Calculated properties

PtMoTi2 (space group P4/mmm, tetragonal); optB88-vdW; DOS near EF (about ±0.2 eV) 0.690 states/eV per atom; polycrystalline shear modulus in the Voigt-Reuss-Hill approximation 42.25 GPa; VRH Young's modulus 117.9 GPa; elastic stiffness c13 127.1 GPa; elastic stiffness c33 313.4 GPa; elastic stiffness c44 24.68 GPa
Y2ZnSnO6 (space group C2/m), at 2.5 GPa; r2SCAN; strong-absorption edge at α = 10 × 10⁴ cm⁻¹ 5.133 eV; power reflection coefficient at 589 nm 12.11 %; refractive index n (λ = 589 nm) 2.067; 589 nm extinction coefficient 0.000; refractive index n (λ = 193 nm) 2.742; 193 nm extinction coefficient 0.812
Na6AsPS8 (space group Pm, monoclinic), +1% uniaxial strain along [001]; SG4; V/N 26.5 Å^3/atom
double perovskite ReMgSr2O6; PBEsol; V/N 12.2 Å^3/atom; vs observed: ReMgSr2O6 (I4/mmm): volume = 12.30 Å³/atom (diffraction)
antifluorite Rb2O, at 0.5 GPa; HSE06; lattice parameter a 6.733 Å; calculated density 4.068 g/cm³; average nearest-neighbour interatomic distance 2.915 Å; distance from rubidium to the closest atom in its first coordination shell 2.915 Å; maximum distance from Rb to its first-shell neighbors 2.915 Å; volume change -1.792 %; vs observed: Rb2O (cubic, Fm-3m) at ambient pressure: density = 4 g/cm³ (298 K); Rb2O (fluorite, Fm-3m) at ambient pressure: a = 6.74 Å (X-ray diffraction)
Cs2HI (space group P4/mbm, tetragonal); MS2; V/N 43.1 Å^3/atom
ZrNbInC (space group P-3m1); r2SCAN; elastic stiffness c33 257.1 GPa; elastic stiffness c44 95.82 GPa; Poisson's ratio (Voigt–Reuss–Hill average) 0.225; vL (polycrystal) 6.035 km/s; transverse elastic wave velocity in the polycrystal 3.593 km/s; Debye temperature (elastic) 460.1 K
ordered Sc0.2In0.6Al0.2N (space group Imm2, orthorhombic); r2SCAN; bulk modulus 153 GPa
Sc4SbTe3 (space group Pmm2, orthorhombic); HISS; V/N 25.6 Å^3/atom
V3WO8 (space group Cmmm, orthorhombic); r2SCAN; V/N 10.3 Å^3/atom
Ni5PtSi6 (space group Pmm2, orthorhombic); PBEsol (remark: without LO-TO splitting); highest optical phonon frequency at Γ 423 1/cm
NbRb3O4 (space group I-42m, tetragonal), +3% biaxial strain in the (100) plane; DD-r²SCANH; calculated direct gap Eg,dir 6.712 eV
C4H6Cl10Si4 (space group P-1, triclinic), at 8 GPa; r²SCAN+rVV10; calculated direct gap Eg,dir 5.349 eV
Ni3Au2AgBi2 (space group Amm2), on the lattice of Ni3Au2AgSn2; r2SCAN; DOS near EF (about ±0.2 eV) 0.482 states/eV per atom
Mg6SSeTe4 (space group P3m1), +3.38% shear strain between [0001] and [11-20]; HSE06; calculated energy gap 2.64 eV
C2HI5 (space group Pnma, orthorhombic), at 1.5 GPa; optB88-vdW; mh* (harmonic average over directions) 1.628 m_0
Ni4InCo (space group Pm, monoclinic); PBEsol; V/N 11.9 Å^3/atom
Hf2Sn2SSe7 (space group P3m1); rev-vdW-DF2; V/N 25.3 Å^3/atom
ScCr2AlO6 (space group R3); PBEsol; bulk modulus 224 GPa
CrAsS4 (space group C2/m), started as C2/m (form 2); r²SCAN+rVV10; DOS near EF (about ±0.2 eV) 0.323 states/eV per atom; spin polarization ratio near the Fermi energy 44.42 %; maximum spin magnetic moment on a single atom 2.631 μ_B; energy relative to the C2/m (form 1) phase 4.400 meV atom⁻¹
Zr4PSe5 (space group C2/m, monoclinic); PBEsol; V/N 22.2 Å^3/atom
Ga4RhLa2Ge2 (space group I4/mmm, tetragonal); MACE-MPA-0 (machine-learned potential); bulk modulus 71 GPa
ZnPb2O2Cl2 (space group C2/m, monoclinic), on the lattice of Sn2ZnO2Cl2; LDA; calculated direct gap Eg,dir 2.531 eV
Pd2SnSeS2 (space group C2/m, monoclinic); PBEsol; lowest optical phonon frequency at Γ (imaginary shown as negative) 70.08 1/cm
InGa4P2Bi3 (space group Imm2); revTPSS; DOS near EF (about ±0.2 eV) 0.094 states/eV per atom
Lu2NBi (space group P4/nmm, tetragonal); sX-LDA; calculated energy gap 0.00 eV
Co3Mn2Pd2Ni (space group P-4m2); PBEsol+DMFT; long-time d-shell moment in the paramagnet (maximum over sites) 3.472 μ_B; largest instantaneous d-shell magnetic moment 3.647 μ_B
CS2 (space group Cmce, orthorhombic), at 0.5 GPa; rev-vdW-DF2; strong-absorption edge at α = 10 × 10⁴ cm⁻¹ 2.876 eV; power reflection coefficient at 589 nm 22.13 %; refractive index n (λ = 589 nm) 2.776; 589 nm extinction coefficient 0.000; refractive index n (λ = 193 nm) 1.660; 193 nm extinction coefficient 0.205
IrBa3O6 (space group C2/m, monoclinic), +1.2% biaxial strain in the (010) plane; HSE06 (remark: doubtful: two programs disagree under PBEsol); maximum spin magnetic moment on a single atom 1.722 μ_B; E_strain 1.912 meV atom⁻¹
Pt (space group Fm-3m), -2.4% uniaxial strain along [001]; GFN1-xTB (tight binding); V/N 17.3 Å^3/atom; vs observed: unstrained Pt (Fm-3m): volume = 15.09 Å³/atom (diffraction)
Sc2Si4O11 (space group P-1), -0.8% uniaxial strain along [100]; rev-vdW-DF2 (remark: doubtful); mh* (harmonic average over directions) 5.902 m_0
Zn6ZrY5 (space group Immm, orthorhombic); PET-MAD-S 1.6 (machine-learned potential) (remark: without LO-TO splitting); highest optical phonon frequency at Γ 177 1/cm